How well do first-principles methods describe Pb5Ge3O11 (P3)?

C33. Calculations give 48.2 GPa with revPBE, 92.9 GPa with vdW-DF-cx, 94.8 GPa with HSE06+D3, 83.2 GPa with HSEsol, 58.4 GPa with B3LYP, 85.7 GPa with DFT (r2SCAN), 85.3 GPa with r²SCANh, 70.2 GPa with PBE0, 65.6 GPa with BEEF-vdW, 68.8 GPa with hybrid DFT (HSE06), 50 GPa with BLYP, 64.7 GPa with DFT-PBE, 100 GPa with DFT (LDA) and 82.8 GPa with DFT-PBEsol. In the lab it is 94.2 GPa (298 K, ultrasonic).

Band gap. Calculations give 2.38 eV with optB88-vdW, 2.58 eV with BEEF-vdW, 3.44 eV with HSE06+D3, 2.30 eV with DFT (LDA), 3.53 eV with hybrid DFT (HSE06), 2.74 eV with LAK, 2.16 eV with rVV10, 4.38 eV with PBE0, 2.84 eV with DFT (r2SCAN), 2.71 eV with r²SCAN, corrected for spin-orbit coupling, 2.56 eV with DFT-PBE, 2.61 eV with AM05, 3.51 eV with r²SCANh and 2.43 eV with DFT-PBEsol. In the lab it is 3.2 eV (single crystal, approximate).

Transverse speed of sound. Calculations give 1.78 km/s with DFT (r2SCAN). Experiment gives 1.806 km/s (trigonal, single crystal, 298 K, Hill average of single-crystal constants, adiabatic, resonance).

C44. Calculations give 15 GPa with BLYP, 16.6 GPa with DFT-PBE, 20 GPa with vdW-DF-cx, 21.1 GPa with DFT (LDA), 20.5 GPa with HSEsol, 17.1 GPa with B3LYP, 20.3 GPa with DFT (r2SCAN), 19.9 GPa with optB88-vdW, 18.5 GPa with hybrid DFT (HSE06), 20.8 GPa with r²SCANh, 21.4 GPa with r²SCAN0, 18.7 GPa with PBE0, 19.9 GPa with LAK and 18.6 GPa with DFT-PBEsol. Measurements give 22.4 GPa (298 K, ultrasonic pulse superposition) and 22.3 GPa (298 K, ultrasonic).

Shear modulus. Calculations give 23.5 GPa with DFT (LDA), 21.1 GPa with DFT-PBEsol, 21 GPa with hybrid DFT (HSE06), 23.1 GPa with HSEsol, 22.6 GPa with optB88-vdW, 19.1 GPa with DFT-PBE, 20.5 GPa with vdW-DF2, 19.7 GPa with B3LYP, 21.3 GPa with PBE0, 22.7 GPa with rVV10, 24.1 GPa with r²SCAN+D3, 22.5 GPa with vdW-DF3-opt2, 22.9 GPa with DFT (r2SCAN) and 22.4 GPa with vdW-DF-cx. In the lab it is 23.82 GPa (trigonal, single crystal, 298 K, Hill average of single-crystal constants, adiabatic, ultrasonic pulse) and 23.91 GPa (trigonal, single crystal, 298 K, Hill average of single-crystal constants, adiabatic, resonance).

C12. Calculations give 26.3 GPa with DFT-PBEsol, 28.5 GPa with LAK, 24.5 GPa with HSE06+D3, 23.4 GPa with DFT-PBE, 23.4 GPa with revTPSS, 27.7 GPa with rVV10, 17.2 GPa with RPBE, 23.2 GPa with PBE0, 25 GPa with r²SCAN+D3, 22.9 GPa with hybrid DFT (HSE06), 25.7 GPa with r²SCAN0, 27 GPa with DFT (LDA), 25.5 GPa with DFT (r2SCAN) and 18 GPa with PBE+D3. Experiment gives 25.7 GPa (298 K, ultrasonic) and 25.2 GPa (298 K, ultrasonic pulse superposition).